When a two-dimensional (2D) nanosheet of ordered CdSe₀.₅Te₀.₅ is calculated with PBE, the work function is 4.59 eV. When SnGe₅ (space group P3m1) (at 3 GPa) is calculated with MACE-MPA-0 (machine-learned potential), the volume is 24.2 Å³/atom. When Sn₃ReS₈ (space group P-6m2) is calculated with WC (remark: doubtful: it includes the strain energy of another functional's geometry), the formation energy is -0.20 eV/atom. We ran PBE on ordered Hf₀.₈Zr₀.₂C (space group I4/mmm) (-1.5% biaxial strain in the (001) plane) and found that its volume is 12.3 Å³/atom. When Ir₂Co₃ (space group Immm) is calculated with PBE, the longest distance from Co to its first shell of neighbours is 2.747 Å. We ran PBE on HfTaSi₄ (space group F222) and found that its formation energy is -0.49 eV/atom. When ordered Y₃Ga₀.₅Al₀.₅C (space group P4/mmm) is calculated with PBEsol (remark: doubtful), the density of states within about 0.2 eV of the Fermi level is 0.263 states/eV per atom. We ran r²SCAN on ReMoO6 (space group Cmmm) and found that its density of states within about 0.4 eV of the Fermi level is 0.209 states/eV per atom. We ran Tersoff (force field) on ordered Ge₀.₄Si₀.₆ (space group R-3m) and found that its volume is 21.0 Å³/atom. When CsLiO (space group P6₃/mmc) is calculated with HSEsol, the theoretical band gap is 2.98 eV. We ran PBE+D3 on MgZnPF (space group P-6m2) and found that its lowest optical phonon at the zone centre (negative if imaginary) is 100.2 cm⁻¹. Experiment gives unstrained TiO2 (rutile, P42/mnm) a static permittivity of 173 (single crystal, along the principal crystal axis). When alpha-PbO2-type titania (-0.8% uniaxial strain along [001]) is calculated with PBEsol, the static dielectric constant is 61.9. We ran PBE on MgCd₃Zn₂O₆ (space group P3m1) (P3m1 order with 0% unlike pairs) and found that its volume is 14.6 Å³/atom. When YSc₂AlN₄ (space group C2) is calculated with WC (remark: doubtful: the gap is so narrow that the bands may be inverted), the electron effective mass is 0.26 m_e. When Fe2PtPd (space group P4/mmm) is calculated with PBEsol, the volume is 13.3 Å³/atom. When TaWCr₂P₄ (space group Amm2) (at 9 GPa) is calculated with LDA, the density of states within about 0.2 eV of the Fermi level is 0.432 states/eV per atom. When ordered Mg₀.₅Zn₀.₅O (space group P3m1) (-1.6% uniaxial strain along [11-20]) is calculated with rigid-ion Morse (force field), the volume is 11.8 Å³/atom. In experiments on BiFeO3 (R3c), the ordered moment is 3.9 μB (for Fe, give or take 0.2, including the spin that spreads onto neighbouring oxygen, at 5 K, by inelastic neutron scattering, on a single crystal). We ran PBEsol on BFO (space group R3c) (spins ferromagnetic) and found that its density of states within about 0.2 eV of the Fermi level is 0.607 states/eV per atom, its spin polarisation near the Fermi level is -60.47 % and its largest spin moment on one atom is 2.847 μB. When YMnSi (space group P4/nmm) is calculated with PBE (remark: doubtful: it includes the strain energy of another functional's geometry), the formation energy is -0.59 eV/atom. When Cs2AgYF6 (space group Fm-3m) is calculated with PBEsol (remark: doubtful), the Poisson's ratio (Hill average) is 0.382, the longitudinal speed of sound in a polycrystal is 3.425 km/s, the transverse speed of sound in a polycrystal is 1.495 km/s and the elastic Debye temperature is 187.2 K. We ran PBEsol on BiTiO₃ (space group P4mm) and found that its density of states within about 0.2 eV of the Fermi level is 0.502 states/eV per atom. We ran PBE on cubic strontium stannate (space group Pm-3m) (remark: doubtful) and found that its hole mass (harmonic mean over directions) is 1.008 m_e. When GaAl₂PAs₂ (space group P3m1) (-0.5% uniaxial strain along [0001]) is calculated with GFN1-xTB (tight binding), the volume is 22.1 Å³/atom. We ran LDA on PbTi2ZrS6 (space group P4/mmm) (remark: doubtful: it includes the strain energy of another functional's geometry) and found that its formation energy is -0.96 eV/atom. When ScV₂N₂Br (space group P-6m2) is calculated with PBEsol, the density of states within about 0.2 eV of the Fermi level is 0.693 states/eV per atom. When Ba₂TiSnO₆ (space group P4/mmm) (-1.5% biaxial strain in the (001) plane) is calculated with PBEsol, the energy relative to the unstrained cell is 6.929 meV/atom and the mean in-plane stress, positive in tension is -5.460 GPa. When WBiI (space group P-6m2) (at 2 GPa) is calculated with revPBE, the density of states within about 0.2 eV of the Fermi level is 0.907 states/eV per atom. We ran MACE-MPA-0 (machine-learned potential) on Bi₂FeAlO₆ (space group R3) (+2.4% biaxial strain in the (11-20) plane) and found that its energy relative to the unstrained cell is 7.290 meV/atom and its mean in-plane stress, positive in tension is 3.769 GPa. When GaBNP (space group P-6m2) (+2.4% biaxial strain in the (0001) plane) is calculated with PBE+D4, the energy relative to the unstrained cell is 28.92 meV/atom and the mean in-plane stress, positive in tension is 12.45 GPa. We ran r²SCAN on GaAl2AsSb2 (space group Imm2) (at 3 GPa) (remark: without LO-TO splitting) and found that its highest zone-center phonon is 373 cm-1. We ran r²SCAN on InAl₂P₃ (space group P3m1) (+3.6% shear strain between [0001] and [1-100]) and found that its theoretical smallest direct gap is 2.270 eV. When silicon dioxide (space group P6₃22) (-1.2% biaxial strain in the (10-10) plane) is calculated with non-SCC DFTB (tight binding), the energy relative to the unstrained cell is 0.715 meV/atom and the mean in-plane stress, positive in tension is -0.624 GPa.